demicheleite-(Br) (BiSBr) (Pnma), -4.5% biaxial strain in the (100) plane, other dimensions held by HSE06@PBE -> computed band gap 2.33 eV; vs measured: unstrained BiSBr (Pnma): band gap = 1.95 eV (experimental value quoted from Springer Materials)
H4MgCdO4, sheet, +1% biaxial strain in its plane by HSE06@PBE -> computed band gap 4.21 eV
FeTe4Ti (P2/m) by HSE03 -> computed band gap 0.00 eV
cobalt monoboride (CoB) (Pnma), at 20 GPa by SCAN -> computed band gap 0.00 eV; vs measured: CoB (Pnma) at ambient pressure: band gap = 0 eV (a metal, no gap)
AlAs3Ga2 (Imm2), +1% biaxial strain in the (001) plane by GGA-PBEsol -> computed band gap 0.75 eV
HfMoP2 (P-3m1), +3.6% uniaxial strain along [11-20] by optB88-vdW -> computed band gap 0.00 eV
HfS8TiZr2 (Pmm2) by PBE+U -> computed band gap 0.00 eV
Zr3NbTi4Si8 (Pmm2), +1.6% biaxial strain in the (001) plane by GGA-PBEsol -> computed band gap 0.00 eV